With MACE-MPA-0 (machine-learned potential), we obtain for Mg2CdHgSe4 (space group No. 6) (+1% biaxial strain in the (100) plane) an average volume per atom of 30.6 Å3/atom.
With WC, we obtain for Al2S3 (space group No. 9) an average volume per atom of 21.2 Å3/atom.
With PET-OMAD-S (machine-learned potential), we obtain for BaAlAgGe2 (space group No. 119) an average volume per atom of 21.9 Å3/atom.
Calculations on MgY2Ag (space group P4/mmm) with MACE-MPA-0 (machine-learned potential) yield an average volume per atom of 25.8 Å3/atom.
With r²SCAN, we obtain for rhombohedral BaBiO3 an average volume per atom of 16.6 Å3/atom. Experiment gives BaBiO3 (R-3) a volume of 16.52 Å³/atom (diffraction).
Calculations on Cs2KLa3TeSe5 (space group No. 8) with PET-MAD-S 1.6 (machine-learned potential) yield an average volume per atom of 36.1 Å3/atom.
With MACE-MPA-0 (machine-learned potential), we obtain for Ga5As4P (space group Imm2) an average volume per atom of 23.0 Å3/atom.
Calculations on GdScO2 (space group No. 166) (at 12 GPa) with MACE-MPA-0 (machine-learned potential) yield an average volume per atom of 16.1 Å3/atom.
With PBEsol, we obtain for Fr2Na3Br5 (space group C2/m) an average volume per atom of 35.1 Å3/atom.
With PET-OMAD-S (machine-learned potential), we obtain for LuCuSnS3 (space group No. 11) an average volume per atom of 19.8 Å3/atom.
With PET-OMat-S (machine-learned potential), we obtain for ZrAuCu4 (space group F-43m) an average volume per atom of 14.1 Å3/atom.
Calculations on BaWF6 (space group Fm-3m) (+2% uniaxial strain along [001]) with SevenNet-l3i5 (machine-learned potential) yield an average volume per atom of 25.1 Å3/atom.
Calculations on Ca2AuPd (space group No. 123) with PBEsol yield an average volume per atom of 21.9 Å3/atom.
Calculations on rock salt HgO with HSE06 yield an average volume per atom of 14.2 Å3/atom. In experiments on HgO (Imm2), the volume is 16.13 Å³/atom (diffraction).
With MACE-MPA-0+D3(BJ) (machine-learned potential), we obtain for In2SiGeO7 (space group P21) an average volume per atom of 12.6 Å3/atom.
With HSE06, we obtain for Pd2Ni4ZnCd5 (space group No. 139) (at 6 GPa) an average volume per atom of 14.5 Å3/atom.
Calculations on ScTe (space group P63/mmc) (-0.8% biaxial strain in the (0001) plane) with PBEsol yield an average volume per atom of 24.2 Å3/atom. In the lab, unstrained ScTe (P63/mmc) shows a volume of 24.71 Å³/atom (293 K, diffraction).
Calculations on ordered ZnSe0.75S0.25 (space group No. 215) with PBEsol yield an average volume per atom of 21.6 Å3/atom.
With r²SCAN, we obtain for IrRhPt4Al4 (space group No. 12) an average volume per atom of 15.1 Å3/atom.
Calculations on Cs2MgSnCl6 (space group Fm-3m) with PET-MAD-S 1.6 (machine-learned potential) yield an average volume per atom of 30.1 Å3/atom.
With PBEsol, we obtain for BeSe (space group No. 136) an average volume per atom of 17.7 Å3/atom.
Calculations on zircon-type LuVO4 (space group I41/amd) (+2% uniaxial strain along [110]) with r²SCAN yield an average volume per atom of 12.8 Å3/atom. When unstrained LuVO4 (I41/amd) is measured, the volume is 12.80 Å³/atom (298 K, diffraction).
With HSE06, we obtain for InPd5As (space group No. 123) an average volume per atom of 16.1 Å3/atom.
With HSE06, we obtain for TiIrCu4 (space group No. 216) an average volume per atom of 12.6 Å3/atom.